Simulation summary

AlB2-type TiB2 (P6/mmm, No. 191); optB88-vdW; lowest zone-centre optic mode frequency (negative when imaginary): 497.7 cm⁻¹
BiInGa2O6 (P-3m1, No. 164); GGA-PBEsol (remark: without LO-TO splitting); highest-frequency Γ mode without LO–TO splitting: 651 cm⁻¹
ordered Ge0.25Si0.75O2 (P3m1, No. 156); HSE06@PBE; calculated lowest direct bandgap: 6.759 eV
Si-XII, (0001)-plane biaxial strain: -1%; SCC-DFTB (tight binding); cell volume per atom: 17.9 Å3/atom [experimental value: unstrained Si (Fd-3m): volume 20.02 Å³/atom (298 K, diffraction)]
SrNi2As2 (P4/nmm, No. 129); GGA-PBEsol (remark: doubtful); electronic DOS in a window of about ±0.2 eV centered on the Fermi energy: 0.611 states/eV per atom
EuPd2PAs (P4mm, No. 99); GGA-PBE; magnetic moment: 1.36 Bohr magnetons per atom
NbPtSe2Te2 (Pm); r2SCAN+D3(BJ); electronic DOS in a window of about ±0.2 eV centered on the Fermi energy: 0.516 states/eV per atom
CuInGeS4 (I-4, No. 82), (001)-plane biaxial strain: +2.4%; GGA-PBE; cell volume per atom: 23.6 Å3/atom
ZnMnSeTe (R-3m, No. 166); GGA-PBE (remark: doubtful); cell volume per atom: 22.2 Å3/atom
Pt2GeSi (P4/mmm); GGA-PBE; formation energy per atom: -0.23 eV atom⁻¹
ordered Mg0.5Zn0.5O (P3m1, No. 156); GW (G₀W₀@PBE); calculated band-gap energy: 3.41 eV [experimental value: Mg0.5Zn0.5O (alloy): band gap 4.5 eV (film)]
Pb2CGe (P-4m2, No. 115); DFT-LDA; cell volume per atom: 24.5 Å3/atom
ordered CdSe0.5Te0.5 (R3m, No. 160), (0001)-plane biaxial strain: -3%; GGA-PBEsol; (0001) out-of-plane strain: 2.687 %
ordered Sn0.5Ge0.5N (Ima2, No. 46), (001)-plane biaxial strain: +1.5%; GGA-PBEsol; hole effective mass (harmonic mean over directions): 0.579 mₑ; E_strain: 3.971 meV per atom; mean in-plane stress σ_∥ (positive = tensile): 3.382 GPa
MgCdSn2Se4 (Cmmm, No. 65), [001] axis strained uniaxially by +1.6%; SevenNet-l3i5 (machine-learned potential); cell volume per atom: 25.1 Å3/atom
Pd2Ni2SiGe3 (Pm, No. 6), (001)-plane biaxial strain: -1.5%; PET-OMat-S (machine-learned potential); E_strain: 3.801 meV per atom; mean in-plane stress σ_∥ (positive = tensile): -2.712 GPa
NbNi12Ga3 (P4/mmm, No. 123); GGA-PBE; largest local magnetic moment (spin contribution): 0.300 μB
CdPtF6 (R-3, No. 148); PW91; cell volume per atom: 15.0 Å3/atom [experimental value: volume 13.82 Å³/atom (diffraction)]
eta-AuSn4 (Ccce, No. 68), (010)-plane biaxial strain: +1.5%; DFT-LDA; electronic DOS in a window of about ±0.2 eV centered on the Fermi energy: 0.473 states/eV per atom
delafossite CuRhO2 (R-3m), -0.8% uniaxial strain along [1-100]; r²SCAN; cell volume per atom: 11.7 Å3/atom [experimental value: unstrained CuRhO2 (R-3m): volume 11.71 Å³/atom (diffraction)]
TeSiO4 (Cmmm); PBE+D3; conduction-band effective mass: 0.98 mₑ
RuCoSnAl (P4mm, No. 99), (001)-plane biaxial strain: +2%; r²SCAN; calculated band-gap energy: 0.00 eV
SbTiNbO6 (P-1, No. 2), (001)-plane biaxial strain: +0.5%; GGA-PBEsol; hole effective mass (harmonic mean over directions): 0.919 mₑ; E_strain: 0.281 meV per atom; mean in-plane stress σ_∥ (positive = tensile): 1.062 GPa
Mg3SmMnCu (Cmmm, No. 65); GGA-PBE; cell volume per atom: 21.2 Å3/atom